Simulation summary

1. RbKLiAlF6 [R-3m]: r²SCAN atomic volume 12.9 Å³ per atom
2. silver tantalum telluride (AgTa4Te8) [R-3m]: r2SCAN+rVV10 atomic volume 27.7 Å³ per atom
3. uranium copper antimonide (U3Cu2Sb3) [P63/mmc]: r²SCAN atomic volume 25.4 Å³ per atom
4. Mo-Ni-Al compound MoNi15Al4 [P4/mmm]: r²SCAN atomic volume 11.1 Å³ per atom
5. potassium actinium neptunium sulfide (K4Ac3NpS8) [R-3m]: r2SCAN+rVV10 atomic volume 29.8 Å³ per atom
6. lithium calcium chromium fluoride (LiCaCrF6) [P312]: r2SCAN+U atomic volume 12.2 Å³ per atom
7. rubidium thallium zinc iodide (RbTlZnI4) [P21/m]: r2SCAN+rVV10 atomic volume 40.2 Å³ per atom
8. Hf-Ir-Ga compound Hf3IrGa3 [Cmcm]: r²SCAN atomic volume 17.6 Å³ per atom
9. Ba3Mn2PuO9 [P-3m1]: r2SCAN+U atomic volume 13.8 Å³ per atom
10. NH4CsI2 [I41/amd]: r2SCAN+rVV10 atomic volume 25.8 Å³ per atom
11. Na2SrMnV2O8 [P21/c]: r2SCAN+U atomic volume 13.1 Å³ per atom; vs measured: volume = 13.29 Å³/atom (293 K, diffraction)
12. Ca-La-Ag-Sn compound CaLaAgSn [F-43m]: r²SCAN atomic volume 28.2 Å³ per atom
13. Sr-Ga compound Sr2Ga3 [Fdd2]: r²SCAN atomic volume 26.2 Å³ per atom
14. Zn3Ga2(SeO3)6 [P21/c]: r²SCAN atomic volume 13.5 Å³ per atom
15. CsH3F4 [R-3c]: r²SCAN atomic volume 15.1 Å³ per atom
16. TlHgAuS2 [P2/c]: r2SCAN+rVV10 atomic volume 25.1 Å³ per atom